First-principles data

La1 Ru1 (Pm-3m, No. 221) by PET-OMAD-S (machine-learned potential) (remark: without LO-TO splitting) → top zone-centre optical mode 101 1/cm
RbSnAlF6 (P1) by GGA-PBEsol → average volume per atom 15.9 Å^3/atom
C1 Hf2 N2 Zr1 (P3m1, No. 156), uniaxially strained by +3% along [11-20], zero transverse strain by SevenNet-l3i5 (machine-learned potential) (remark: without LO-TO splitting) → top zone-centre optical mode 531 1/cm
AlB2-type CrB2 (P6/mmm) by MACE-MPA-0 (machine-learned potential) → average volume per atom 7.5 Å^3/atom; vs measured: volume 7.82 Å³/atom (diffraction)
Cl1 I3 Ti1 (P63mc, No. 186), at p = 3 GPa by optB88-vdW → average volume per atom 33.8 Å^3/atom
Zn2SiO4 (I-42m), +0.5% uniaxial strain along [001] by rigid-ion Morse (force field) → average volume per atom 12.3 Å^3/atom; vs measured: unstrained Zn2SiO4 (R-3): volume 12.52 Å³/atom (diffraction)
La4 P3 Se1 (I4/mmm, No. 139) by GGA-PBEsol → electron-phonon resistivity at 300 K 24.1 μΩ-cm
Lu1 Na1 O2 (I41/amd, No. 141) by GGA-PBEsol (remark: without LO-TO splitting) → top zone-centre optical mode 433 1/cm
CuAlSe2 (copper aluminum diselenide) (R3m, No. 160) by HSE06+D3(BJ) (remark: doubtful: it includes the strain energy of another functional's geometry) → ΔE relative to I-42d 111.1 meV per atom
stannite Cu2HgSiTe4 (I-42m, No. 121), uniaxial [100] strain of -0.8% by GGA-PBEsol → lowest optical phonon frequency at Γ (imaginary shown as negative) 35.69 1/cm
Ag5 Pd1 (Cmmm, No. 65), under biaxial strain of +2.4% in the (100) plane by MS-B86bl → N(E) within ~0.2 eV of EF 0.286 states/eV per atom
TiNbPt6 (P4/mmm) by r2SCAN+SOC → ΔEf -0.72 eV per atom
Al1 In3 P4 (R3m, No. 160) by mBEEF → calculated smallest valence-to-conduction band gap at the same k-point 1.693 eV; vs measured: Al1 In3 P4 (alloy, P63mc): band gap 2.05 eV (nanostructure, 300 K, cathodoluminescence)
ZrGeO4 (zirconium germanate) (I41/a, No. 88) by OFR2 → average volume per atom 10.4 Å^3/atom; vs measured: volume 10.41 Å³/atom (diffraction)
Sc2Ni2Ge (Immm) by GGA-PBEsol → lowest optical phonon frequency at Γ (imaginary shown as negative) 114.2 1/cm
Pd1 Y1 (Cmcm, No. 63), uniaxial [010] strain of -2.4% by MEAM (force field) (remark: without LO-TO splitting) → top zone-centre optical mode 219 1/cm